According to MEAM (force field), Mo1 Pd4 (space group I4/m) (remark: without LO-TO splitting) has a maximum zone-center phonon frequency (no LO-TO splitting) of 224 cm⁻¹.

According to PET-OMat-S (machine-learned potential), As2 Ca1 Cr2 (space group P-3m1) (remark: not the ground state; without LO-TO splitting) has a maximum zone-center phonon frequency (no LO-TO splitting) of 221 cm⁻¹.

According to r2SCAN+rVV10, ordered ZrS₀.₅Se₀.₅Te (space group P3m1) (-1% biaxial strain in the (0001) plane) (remark: without LO-TO splitting) has a maximum zone-center phonon frequency (no LO-TO splitting) of 297 cm⁻¹.

At the SevenNet-l3i5 (machine-learned potential) level, ordered GaP₀.₂₅As₀.₂₅Sb₀.₅ (space group R3m) (at 1.5 GPa) (remark: without LO-TO splitting) shows a maximum zone-center phonon frequency (no LO-TO splitting) of 338 cm⁻¹.

In experiments on SrO (Fm-3m), the highest zone-centre phonon is 224 cm⁻¹. According to HSE, zinc-blende SrO (remark: without LO-TO splitting) has a maximum zone-center phonon frequency (no LO-TO splitting) of 323 cm⁻¹.

According to PET-OMat-S (machine-learned potential), In3 Ru1 (space group P4₂/mnm) (remark: without LO-TO splitting) has a maximum zone-center phonon frequency (no LO-TO splitting) of 234 cm⁻¹.

At the PET-OMat-S (machine-learned potential) level, L12 TiCo3 (space group Pm-3m) (remark: without LO-TO splitting) shows a maximum zone-center phonon frequency (no LO-TO splitting) of 289 cm⁻¹.

At the HSE level, Co1 Ge1 Mg1 (space group P4/nmm) (+0.75% biaxial strain in the (001) plane) (remark: without LO-TO splitting) shows a maximum zone-center phonon frequency (no LO-TO splitting) of 301 cm⁻¹.